Simulation summary

perovskite TaKO₃ by DFT (PBEsol) => formation energy -2.8 eV per atom; vs measured: formation enthalpy -1408 kJ/mol (perovskite, powder, calorimetry)
C15 Fe₂Zr (Fd3̄m) by SCAN => magnetic moment 1.1 μB per atom; vs measured: saturation moment per atom 1.07 μB (C15)